First-principles data

compound & symmetry & case & measured & theory & remark & result \\
\hline
VLiCs$_{2}$S$_{4}$ & Fddd & - & volume = 29.98 Å³/atom (diffraction) & PBE & - & atomic volume 31.9 A^3/atom \\
scheelite-type TcRbO$_{4}$ & - & - & - & G₀W₀@r2SCAN, before the exciton & - & calculated QP gap E$_{g}$ (G₀W₀, no e–h interaction) 6.62 eV \\
Cd$_{3}$O$_{2}$Cl$_{2}$ & P2$_{1}$/c & - & - & r2SCAN & - & net magnetization 0.00 Bohr magnetons per atom \\
Pb$_{7}$NbS$_{2}$ & P$\bar{6}$m2 & wavelength: 633, thickness: 10 & - & r2SCAN+rVV10 & - & CIELAB chroma 2; α$_{sol}$ (flat surface) 26 %; VLT of a 10 nm film 20 %; width of the energy window where the principal components of Re ε differ in sign 0.00 eV \\
NiBO$_{3}$ & R$\bar{3}$ & compare: mixture & - & PBEsol & - & E$_{g}$ (PBEsol) 0.13 eV \\
D1a Ni$_{4}$W & - & - & Ni4W (alloy, Fm-3m): Young's modulus = 253 GPa (film, nanoindentation) & r2SCAN & - & shear modulus of elasticity 106 GPa; Young's modulus 279 GPa \\
YPd & Pm-3m & - & - & r2SCAN & - & atomic volume 21.4 A^3/atom \\
WMnCa$_{2}$O$_{6}$ & R3 & - & - & r2SCAN+U & - & D$_{calc}$ 5.58 g/cm^3; energy above the lowest-energy combination of other phases 25 meV/atom \\
Yb$_{3}$SrO$_{4}$ & Pm$\bar{3}$m & - & - & the free ion's multiplets & - & effective magnetic moment of the free f ion at 300 K 0.00 μ_B \\
Si$_{3}$Br$_{7}$ & R$\bar{3}$ & - & - & r2SCAN+D4 & - & atomic volume 30.8 A^3/atom \\
Tl$_{7}$Cs$_{2}$F$_{9}$ & R3 & - & - & HSE06 & - & calculated bandgap energy 4.13 eV \\
Co$_{5}$Lu$_{2}$B$_{4}$ & Fmmm & - & - & r2SCAN & the magnetic order is undecided & maximum local moment m$_{max}$ 0.22 μ_B; magnetic polarization J 0.02 T; magnitude of the spin polarization at the Fermi level 26 %; energy by which FM order is favored over the best competing order 1 meV per magnetic atom \\
Ag$_{2}$TlCsSe$_{2}$ & P2$_{1}$/m & - & - & r2SCAN+rVV10 & - & net magnetization 0.00 Bohr magnetons per atom \\
rhombohedral KNbO3 & R3m & - & KNbO3 (orthorhombic perovskite, Amm2): formation enthalpy = -1336 kJ/mol (powder, 298 K, oxide melt solution calorimetry with thermochemical cycle) & r2SCAN & - & E$_{form}$ -2.78 eV atom⁻¹ \\
MgMn2As2 & P-3m1 & - & - & r2SCAN & - & maximum local moment m$_{max}$ 4.00 μ_B; magnetic polarization J 0.00 T; energy by which FM order is favored over the best competing order -346 meV per magnetic atom \\
Al$_{2}$PdMg & Cmcm & - & - & r2SCAN & - & bulk modulus 96 GPa \\